DFT results

HfZr4O10 (hafnium zirconium oxide) (R-3m) was studied in GGA-PBE, where its computed lowest direct band-gap energy E_dir equals 3.701 eV.
Within HSE06@PBE, Ba3Ga3Si2NbO14 (P321) (+5.4% shear strain between [1-100] and [0001]) is found to have a computed lowest direct band-gap energy E_dir of 5.633 eV.
c-silicon was studied in TPSS, where its computed lowest direct band-gap energy E_dir equals 2.844 eV. Experiment gives Si (Fd-3m) a smallest direct gap of 3.4 eV (300 K).
Within GGA-PBEsol, CdHgZnSe3 (cadmium mercury zinc selenide) (Imm2) (-0.75% axial strain in the [100] direction) (remark: doubtful: the gap is so narrow that the bands may be crossed or inverted) is found to have a computed lowest direct band-gap energy E_dir of 0.084 eV.
InGa2Al3N6 (indium gallium aluminum nitride) (Cm) (+3% axial strain in the [100] direction) was studied in GW (G0W0 from PBEsol), where its computed lowest direct band-gap energy E_dir equals 3.457 eV.
Within GGA-PBE, NOTa (C2/m) is found to have a computed lowest direct band-gap energy E_dir of 2.582 eV. In the lab, it shows a smallest direct gap of 2.59 eV (powder, optical).
Within DFT-LDA, YScAl4N6 (yttrium scandium aluminum nitride) (Cm) is found to have a computed lowest direct band-gap energy E_dir of 2.586 eV.
SrCa2F6 (strontium calcium fluoride) (I4/mmm) (ε_biax = -1% in the (001) plane) was studied in PBE0, where its computed lowest direct band-gap energy E_dir equals 9.905 eV.